Sc$_3$Ni in Cmcm, -4.5% isotropic strain within the (001) plane / DFT (PBEsol) / volume 19.0 Å³ per atom
Li2SnGeSe4 in Cm, on the lattice of Li2SnGeS4 / SCAN+rVV10 / hole mass (harmonic mean over directions) 0.269 m_e
ordered Mg$_{0.5}$Hg$_{0.5}$Se$_{0.5}$Te$_{0.5}$ in P3m1 / r2SCAN meta-GGA / calculated band gap 0.00 eV
Ca2HfZr3Ir4 in C222 / r2SCAN meta-GGA / volume 22.3 Å³ per atom
monoclinic Na$_2$Co$_2$TeO$_6$ / MACE-MPA-0 (machine-learned potential) / lowest optical phonon at the zone centre (negative if imaginary) 53.63 cm⁻¹
Ti3VC2P2 in P-3m1 / DFT-LDA (remark: doubtful: it includes the strain energy of another functional's geometry) / formation energy -1.07 eV per atom
Ca2Zn2GeSn in P-6m2 / HSE06 hybrid DFT / bulk modulus 48 GPa
CCl$_2$OS in P2$_1$/c / rVV10 / lattice constant a 5.859 Å / lattice constant b 10.39 Å / lattice constant c 6.943 Å / density 2.077 g/cm³ / mean distance to the nearest neighbour 1.602 Å / β of the conventional cell 97.68 ° [observed: a = 6.034, b = 10.311, c = 7.226 Å (single crystal, 130 K, single-crystal X-ray diffraction, on the paper's own axes)]
Sc$_4$GaC$_2$Bi in P$\bar{6}$m2 / HSE06 hybrid DFT / density of states within about 0.2 eV of the Fermi level 0.226 states/eV per atom / shear modulus (Hill average) 64.88 GPa / Young's modulus (Hill average) 159.5 GPa / elastic constant C11 205.6 GPa / elastic constant C12 67.26 GPa / elastic constant C13 37.41 GPa
TaCoNiTi in F-43m / DFT (PBEsol) (remark: without LO-TO splitting) / highest zone-center phonon frequency 239 cm⁻¹
ZrPtS$_4$ in P2/m, -1% uniaxial strain parallel to [001] / r2SCAN+D3(BJ) / lattice constant a 5.794 Å / lattice constant b 3.621 Å / lattice constant c 5.868 Å / density 5.597 g/cm³ / mean distance to the nearest neighbour 2.446 Å / shortest distance from Pt to its first shell of neighbours 2.419 Å
MoTe2, sheet, +1.6% biaxial strain in its plane / AM05 / work function 4.48 eV
CH$_3$N$_3$O$_2$S in P$\bar{1}$ / r2SCAN+D3(BJ) / mean electron effective mass 4.60 electron masses
Hf2CAs in P63/mmc, -1% biaxial strain in the (0001) plane / PET-MAD-S 1.6 (machine-learned potential) / volume 15.5 Å³ per atom
alpha-BeCl$_2$ in Ibam / LDA+SOC / calculated smallest direct gap 6.309 eV
NaHgN$_3$O$_6$ in R3 / HSE06+BSE / binding energy of the lowest direct exciton 1.498 eV
Si2GeC3 in Cm, +1.6% biaxial strain in the (100) plane, other dimensions held / HSE06 hybrid DFT / calculated band gap 2.57 eV
CrRuP in Pnma, +2.4% isotropic strain within the (001) plane / DFT (PBEsol) / net magnetic moment 0.00 μB per atom
InAlBAs3 in P3m1, ordering with P3m1 symmetry, 33% of pairs unlike / DFT-LDA / density of states within about 0.4 eV of the Fermi level 0.071 states/eV per atom
Ga2GeTe in Aem2 / MACE-MPA-0 (machine-learned potential) / shear modulus (Hill average) 18.97 GPa / Young's modulus (Hill average) 49.16 GPa / highest zone-centre vibration of the computed cell 230.8 cm⁻¹ / energy relative to the I-42d order 19.31 meV/atom / Poisson's ratio (Hill average) 0.295 / longitudinal speed of sound in a polycrystal 3.558 km/s
CsSn$_2$Br$_5$ in I4/mcm, +1.5% uniaxial strain parallel to [110] / CHGNet 0.3.0 (machine-learned potential) / volume 38.7 Å³ per atom [observed: unstrained CsSn2Br5 (I4/mcm): volume = 34.36 Å³/atom (diffraction)]
HfTi2S6 in C2/m / r2SCAN+D3(BJ) (remark: doubtful) / mean electron effective mass 0.71 electron masses
Ba$_4$PbO$_5$ in I4/m / HSE06 hybrid DFT / volume 20.4 Å³ per atom
Y3TiN in Pm-3m / r2SCAN+SOC (remark: doubtful) / density of states within about 0.2 eV of the Fermi level 0.562 states/eV per atom / largest spin moment on one atom 1.574 μB